Formula & Symmetry & Case & Functional & Remark & Result & experimental value \\
\hline
hcp palladium & - & - & DFT (PBEsol) & - & volume 14.6 Å³/atom & Pd (Fm-3m): volume = 14.75 Å³/atom (diffraction) \\
cubic Zr$_2$SrBaO$_6$ & Fm-3m & under an applied pressure of 16 GPa & TPSS & - & volume 13.5 Å³/atom & - \\
tungsten(IV) telluride & - & 2D slab & rSCAN & - & ionization energy 4.90 eV & - \\
YInN2 & P3m1 & - & DFT-LDA & doubtful: it includes the strain energy of another functional's geometry & energy relative to the P-3m1 order -8.694 meV/atom & - \\
beta-TaNO & - & under uniaxial strain of +1.5% in the [100] direction & HSE06@PBE & - & calculated band gap 3.38 eV & unstrained TaNO (P21/c): band gap = 2.4 eV (powder, metal-loaded photocatalyst) \\
hexagonal MoWSe$_4$ & P-6m2 & +2% biaxial strain parallel to (0001), zero out-of-plane strain & GFN1-xTB (tight binding) & - & hole mass (harmonic mean over directions) 0.625 m_e; energy relative to the unstrained cell 8.380 meV/atom; mean in-plane stress, positive in tension 3.366 GPa & - \\
cubic VNb & Pm-3m & - & PBE+SOC & doubtful & net moment 0.00 μB/atom & - \\
monoclinic zinc tin nitride & Cm & - & PET-OMAD-S (machine-learned potential) & - & energy relative to the Pna21 order 106.8 meV/atom & - \\